WC predicts that ordered Ta0.8Nb0.2C [No. 12] has an electronic DOS in a window of about ±0.4 eV centered on the Fermi energy of 0.323 states/eV per atom. GGA-PBEsol gives a P_Se center (6-fold site) in a sheet of Bi2Sb2As2Se2Te7 (1 in 4) (remark: doubtful: it includes the strain energy of another functional's geometry) a substitution energy of 1.39 eV. PET-OMat-S (machine-learned potential) gives the (11-20) surface of TaAs [P-6m2] (10.1 Å film) an E_surf of 1.75 J/m². RPBE predicts that ordered Mg0.5Zn0.5O [No. 156] has a mean atomic volume of 12.7 Å^3/atom. DFT-LDA gives a neutral Nb-on-Ta antisite in K3Ta2NbO9 [P4/mmm] (30-atom cell, from the pure elements) (remark: doubtful: it includes the strain energy of another functional's geometry) a ΔEf of 0.59 eV. HSE predicts that antifluorite dilithium selenide [No. 225] has a theoretical largest Eg near the Fermi energy of 3.841 eV and a theoretical energy gap between occupied and unoccupied states of 3.841 eV. HSEsol gives Cl substituting for O (site 2 of 2) in a sheet of MoO2Br2 (12.5% Cl) an electron affinity of 6.33 eV. DFT-LDA gives the (0001) facet of Pt2Bi3Sb [No. 148] (4.0 Å film) (remark: doubtful: it includes the strain energy of another functional's geometry) an E_surf of 0.66 J/m². DFT-LDA gives a free-standing 2D crystal of ordered W0.5Mo0.5O2 [No. 8] (2 layers) an ionization potential of 6.70 eV. rSCAN predicts that a H_N center (site 1 of 3) in Hf3CN2 [No. 10] (1 in 8) has an electronic DOS in a window of about ±0.4 eV centered on the Fermi energy of 0.237 states/eV per atom. MACE-MPA-0 (machine-learned potential) predicts that 3R-copper indium oxide has a heat of formation of -1.28 eV/atom. GGA-PBE predicts that Ti4CrWN6 [No. 12] has a mean interatomic distance between chromium and its 6 nearest neighbouring atoms of 2.093 Å and a mean interatomic distance between tungsten and its 6 nearest neighbouring atoms of 2.157 Å. DFT-LDA predicts that natrite (disodium carbonate) has a theoretical largest Eg near the Fermi energy of 3.898 eV and a theoretical energy gap between occupied and unoccupied states of 3.898 eV. RPBE+D3 predicts that a free-standing 2D crystal of ordered InSe0.5S0.5 [No. 160] (1 layer) has a theoretical band gap of 1.86 eV. Tersoff (force field) predicts that low quartz (silicon(IV) oxide) has a mean atomic volume of 13.7 Å^3/atom. When SiO2 (P3121) is measured, the volume is 12.58 Å³/atom (diffraction). GGA-PBEsol gives a film with its surfaces parallel to the (100) planes of ordered Zr0.5Ti0.5O2 (about 10 Å thick, with Se for the outermost O) an electron affinity of 4.80 eV. GGA-PBE gives a Vac_As^{0} center (site 3 of 7) in InGaAl5As7 [No. 1] (28-atom cell) an avg. 1NN radial relaxation around the defect (+ outward, − inward) of -0.240 Å and a maximum change in position of a host atom of 0.616 Å. GGA-PBEsol gives Sc2InN3 [P21/m] a heat of formation of -1.29 eV/atom. r²SCAN gives zinc-blende BP [F-43m] (remark: doubtful: it includes the strain energy of another functional's geometry) a heat of formation of -0.49 eV/atom. Experimentally, it has a formation enthalpy of -27.6 kcal/mol (cubic, 298 K). GGA-PBEsol gives Ag3PO4 [P-43n] a theoretical energy gap between occupied and unoccupied states of 0.076 eV. GGA-PBEsol gives the (0 1 0) facet of thorium titanate [No. 12] (7.6 Å film) an E_surf of 0.90 J/m². SevenNet-l3i5 (machine-learned potential) gives FePt2Ni4 [R-3m] a compression modulus of 248 GPa. PBE0@PBE predicts that Rb2Pt3S4 [No. 69] has a theoretical largest Eg near the Fermi energy of 3.196 eV and a theoretical energy gap between occupied and unoccupied states of 3.196 eV. GLLB-SC gives ordered SnGe2PbSe0.5S3.5 [No. 8] a harmonic average of the effective mass of holes over crystal directions of 0.788 mₑ. SevenNet-l3i5 (machine-learned potential) predicts that a P_S center (site 3 of 4) in NbW3S8 [No. 187] (1 in 24) (remark: doubtful: it includes the strain energy of another functional's geometry) has a substitution energy of 0.95 eV. Stillinger-Weber (force field) predicts that CdHg2Zn2Te5 [Cm] has a compression modulus of 47 GPa. MACE-MPA-0 (machine-learned potential) predicts that the (110) surface of HfW [Pm-3m] (9.3 Å film) has an E_surf of 2.18 J/m². r²SCAN predicts that a Vac_Au^{0} center (8-fold site) in SrAu5 [No. 191] (54-atom cell) has an electronic DOS in a window of about ±0.4 eV centered on the Fermi energy of 0.326 states/eV per atom. vdW-DF2 predicts that a Vac_Sr^{0} center in cubic perovskite strontium chromite (40-atom cell, from the pure elements) (remark: doubtful: it includes the strain energy of another functional's geometry) has a ΔEf of 7.08 eV. GGA-PBE gives full-Heusler TiRu2Al an electronic DOS in a window of about ±0.2 eV centered on the Fermi energy of 0.879 states/eV per atom and a mean magnitude of the group velocity on the Fermi surface of 3.416 10⁵ m/s. SevenNet-0+D3(BJ) (machine-learned potential) gives the (1 0 1) facet of ordered Ca2Si0.5Ge0.5 [No. 123] (8.2 Å film) an E_surf of 0.59 J/m². PET-OMAD-S (machine-learned potential) predicts that a Hf_Ti center in TiWSi4 [No. 22] (1 in 6) has a substitution energy of 0.52 eV.